First-principles data

Task: estimate the r²SCAN result for tetragonal ScRuZn5 (P4/mmm) (-2.4% isotropic strain within the (001) plane).
Answer: density of states within about 0.2 eV of the Fermi energy 0.581 states/eV per atom, E(ε) − E(0) 5.210 meV/atom and mean in-plane stress σ∥ (positive = tensile) -1.805 GPa

Q: What does rMS-RPBEl give for tetragonal Fe5Si2Ge (I4/mmm)?
A: The density of states within about 0.2 eV of the Fermi energy is 0.384 states/eV per atom, the spin polarisation in the vicinity of the Fermi level is 96.63 % and the maximum site-projected spin moment is 2.675 μB.

Task: estimate the PBEsol result for tetragonal Ti2TaFe (I4/mmm).
Answer: density of states within about 0.2 eV of the Fermi energy 1.139 states/eV per atom, spin polarisation in the vicinity of the Fermi level 1.41 % and maximum site-projected spin moment 0.180 μB

Q: What does LDA give for rhombohedral Mg3Pt2Sn2 (R-3m)?
A: The density of states within about 0.2 eV of the Fermi energy is 0.277 states/eV per atom.

Task: estimate the LDA result for Ga4PAsSb2 (Cm) (+2.25% shear strain between [001] and [010]) (remark: doubtful: the k-mesh, or the interpolation on it, may be too coarse).
Answer: density of states within about 0.2 eV of the Fermi energy 0.034 states/eV per atom

In experiments on unstrained TaCo2Al (Fm-3m), the ordered moment is 0.75 μB (for Co).
Q: What does PBEsol give for L21 TaCo2Al (+1% isotropic strain within the (001) plane)?
A: The density of states within about 0.2 eV of the Fermi energy is 0.423 states/eV per atom, the ⟨vF⟩ is 2.888 10⁵ m/s, the spin polarisation in the vicinity of the Fermi level is 20.12 %, the maximum site-projected spin moment is 0.977 μB, the E(ε) − E(0) is 2.488 meV/atom and the mean in-plane stress σ∥ (positive = tensile) is 3.193 GPa.

Q: What does r²SCAN+SOC give for tetragonal TiRh4Zn2Ge (P4/mmm) (-2% isotropic strain within the (001) plane)?
A: The density of states within about 0.2 eV of the Fermi energy is 0.230 states/eV per atom.

Task: estimate the r²SCAN result for hexagonal Y3Au2Cu3 (P-62m).
Answer: density of states within about 0.2 eV of the Fermi energy 0.754 states/eV per atom

Task: estimate the PBEsol result for monoclinic Fe3PtNi4 (C2/m) (-3% isotropic strain within the (010) plane).
Answer: density of states within about 0.2 eV of the Fermi energy 0.776 states/eV per atom, spin polarisation in the vicinity of the Fermi level -51.53 %, maximum site-projected spin moment 2.755 μB, E(ε) − E(0) 18.05 meV/atom and mean in-plane stress σ∥ (positive = tensile) -8.905 GPa

Q: What does r²SCAN+D4 give for orthorhombic La2Cu2AlInGa4 (Pmm2) (-1.5% isotropic strain within the (100) plane)?
A: The density of states within about 0.2 eV of the Fermi energy is 0.268 states/eV per atom.

Q: What does HSE12s give for orthorhombic Au2GaSn2 (Cmc2_1) (ε_[010] = -2.4%, uniaxial)?
A: The density of states within about 0.2 eV of the Fermi energy is 0.222 states/eV per atom, the E(ε) − E(0) is 2.745 meV/atom and the uniaxial stress σ (positive in tension) is -1.519 GPa.

Task: estimate the PBEsol result for AgZn5 (Cmmm) (-2.25% uniaxial strain along [010]).
Answer: density of states within about 0.2 eV of the Fermi energy 0.305 states/eV per atom, E(ε) − E(0) 1.981 meV/atom and uniaxial stress σ (positive in tension) -1.415 GPa

Task: estimate the LDA result for Ru9Ni (P-6m2).
Answer: density of states within about 0.2 eV of the Fermi energy 0.911 states/eV per atom

Task: estimate the TPSS result for HfAuZn4 (P6/mmm) (-0.8% uniaxial strain along [0001]).
Answer: density of states within about 0.2 eV of the Fermi energy 0.352 states/eV per atom

Q: What does BEEF-vdW give for TaMnNi2 (I4/mmm)?
A: The density of states within about 0.2 eV of the Fermi energy is 0.707 states/eV per atom, the ⟨vF⟩ is 3.620 10⁵ m/s, the spin polarisation in the vicinity of the Fermi level is -44.04 % and the maximum site-projected spin moment is 2.361 μB.

Q: What does SG4 give for hexagonal BaHgGe (P6_3/mmc) (remark: doubtful)?
A: The density of states within about 0.2 eV of the Fermi energy is 0.184 states/eV per atom.

Task: estimate the vdW-DF result for rhombohedral Cu5HF4 (R-3m).
Answer: density of states within about 0.2 eV of the Fermi energy 0.344 states/eV per atom

Task: estimate the LDA+SOC result for trigonal Hf2NbSe2Te4 (P3m1) (+1.5% isotropic strain within the (0001) plane).
Answer: density of states within about 0.2 eV of the Fermi energy 0.442 states/eV per atom

Task: estimate the PBEsol result for trigonal Co3Zn2Ga (P-3m1).
Answer: density of states within about 0.2 eV of the Fermi energy 1.006 states/eV per atom

Q: What does PBEsol give for orthorhombic V3PbC (Cmcm) (at 16 GPa)?
A: The density of states within about 0.2 eV of the Fermi energy is 0.703 states/eV per atom.

Task: estimate the optB86b-vdW result for CoNi5 (P4/mmm) (+1.5% biaxial strain in the (001) plane).
Answer: density of states within about 0.2 eV of the Fermi energy 1.426 states/eV per atom, spin polarisation in the vicinity of the Fermi level -76.61 % and maximum site-projected spin moment 1.663 μB

Q: What does WC give for tetragonal Ag2AuSn (P4/mmm) (in the Cu2AuSn lattice)?
A: The density of states within about 0.2 eV of the Fermi energy is 0.268 states/eV per atom and the ⟨vF⟩ is 11.56 10⁵ m/s.

Q: What does WC give for hexagonal Sr2Zn3Al (P-6m2) (-2% isotropic strain within the (11-20) plane)?
A: The density of states within about 0.2 eV of the Fermi energy is 0.648 states/eV per atom.

Task: estimate the WC result for tetragonal YSc2SiC (P4/mmm).
Answer: density of states within about 0.2 eV of the Fermi energy 0.464 states/eV per atom